Computed values

1. WSeTe (R3m, No. 160), 2D sheet, 2-layer slab: B3LYP calculated VBM–CBM gap 1.7 eV
2. HfO₂ (hafnia) (P4₂/nmc, No. 137), (100) surface plane, 8.9 Å thick: rev-vdW-DF2 calculated VBM–CBM gap 3.1 eV [measured: bulk HfO2 (monoclinic, P21/c): band gap = 5.7 eV]
3. ordered Hf₀.₅Zr₀.₅N (P4/mmm, No. 123), (110) surface plane, 4.6 Å thick: DFT-PBEsol calculated VBM–CBM gap 0.0 eV
4. ordered ZnS₀.₇₅Se₀.₂₅ (Amm2, No. 38): HSE06@PBE calculated VBM–CBM gap 2.7 eV
5. ZnGa₂S₄ (zinc thiogallate) (R-3m, No. 166), 2D sheet, thickness 1 layer: HSEsol calculated VBM–CBM gap 2.2 eV
6. ordered BiSbS₀.₅Te₀.₅Se₂ (Cm, No. 8): DFT-r2SCAN (remark: doubtful: the gap is so narrow that the bands may be crossed or inverted) calculated VBM–CBM gap 0.1 eV
7. ordered In₀.₈Ga₀.₂P (Imm2, No. 44), (100) surface plane, 6.1 Å thick: DFT-PBEsol calculated VBM–CBM gap 0.5 eV [measured: bulk In0.8Ga0.2P (alloy, F-43m): band gap = 1.54 eV (single crystal, 300 K, direct, absorption)]
8. hexagonal-diamond germanium (P6₃/mmc, No. 194), (11-20) surface plane, 4.0-Å-thick slab passivated with hydrogen: DFT-PBEsol calculated VBM–CBM gap 2.7 eV
9. ordered SnS₁.₅Se₀.₅ (Pm, No. 6), 2D sheet, thickness 1 layer: PBE+D3 calculated VBM–CBM gap 1.1 eV
10. In3Ga3Se5Te (Cm), sheet, 2 layers: PBE0@PBE calculated VBM–CBM gap 2.4 eV
11. ordered Cd₀.₅Zn₀.₅Cl₂, 2D sheet: HSE03 calculated VBM–CBM gap 5.2 eV
12. 1T-tin diselenide (P-3m1, No. 164): r2SCAN+rVV10 calculated VBM–CBM gap 0.9 eV [measured: band gap = 0.97 eV (CdI2 type, single crystal, 300 K, indirect, forbidden transitions, optical absorption edge)]
13. GaTe (R3m), sheet, 1 layer: PBE+D3(BJ) calculated VBM–CBM gap 1.5 eV [measured: GaTe (C2/m): band gap = 1.67 eV (nanostructure, 4 layers, room-temperature photoluminescence peak)]
14. NaSi2N3 (Cmc21), (110) surface, 14.3 Å film: HSE06@PBE calculated VBM–CBM gap 4.3 eV
15. tetragonal zirconium oxysulfide (P4/nmm, No. 129), (101) surface plane, 9.3 Å thick: revPBE calculated VBM–CBM gap 1.4 eV
16. TaRe (Cmmm): r2SCAN+SOC calculated VBM–CBM gap 0.0 eV
17. MgZn₂O₃ (P3m1, No. 156), (11-20) surface plane, 8.2 Å thick: HSEsol calculated VBM–CBM gap 3.2 eV [measured: MgZn2O3 (alloy, P63mc): band gap = 3.99 eV (film, optical transmission)]
18. TiMoSe4, sheet: DFT (LDA) calculated VBM–CBM gap 0.0 eV
19. TiNiGe (Pnma, No. 62), (100) surface plane, 12.4 Å thick: DFT-PBE calculated VBM–CBM gap 0.0 eV
20. MgScGaO₄ (R3m, No. 160), (11-20) surface plane, 8.2 Å thick: DFT-PBEsol calculated VBM–CBM gap 3.0 eV
21. InGaO₃ (R3c, No. 161): HSE06@PBE calculated VBM–CBM gap 3.3 eV [measured: InGaO3 (β-Ga2O3 type, C2/m): band gap = 3.3 eV (approximate)]
22. Sr₂TiNbO₆ (Fm-3m, No. 225): DFT-PBE calculated VBM–CBM gap 0.0 eV
23. CsCl, (110) film, about 8 Å thick, with Rb for the outermost Cs: PBE0@PBE calculated VBM–CBM gap 6.3 eV
24. ordered In₀.₅AlGa₀.₅O₃ (R3, No. 146): DFT-PBE calculated VBM–CBM gap 3.3 eV
25. B3N2P (P3m1), (11-20) surface, 4.1 Å film: DFT-PBEsol calculated VBM–CBM gap 0.0 eV
26. ZB gallium arsenide, (110) surface plane, 22.0 Å thick: HSE06@PBE calculated VBM–CBM gap 1.4 eV [measured: bulk GaAs (cubic, F-43m): band gap = 1.42 eV (direct)]
27. ZnTe (F-43m), (110) surface, 4.2 Å film: DFT-HSE06 calculated VBM–CBM gap 3.3 eV [measured: bulk ZnTe (cubic, F-43m): band gap = 2.2 eV (298 K)]
28. beta-gallium(III) oxide: HSE06@PBE calculated VBM–CBM gap 4.0 eV [measured: band gap = 4.9 eV (direct)]
29. diamond cubic Si (Fd-3m), (111) surface, 15.7 Å film, hydrogen-capped: HSE06@PBE calculated VBM–CBM gap 1.5 eV [measured: bulk Si (Fd-3m): band gap = 1.09 eV (pure)]
30. spinel SiGe₂N₄: revPBE calculated VBM–CBM gap 1.9 eV
31. YB₄ (yttrium tetraboride) (P4/mbm, No. 127): DFT (LDA) calculated VBM–CBM gap 0.0 eV [measured: band gap = 0 eV (tetragonal, a metal, no gap)]
32. ordered Sr₀.₅Ca₀.₅MgO₄ (P-1, No. 2): DFT-PBEsol calculated VBM–CBM gap 2.9 eV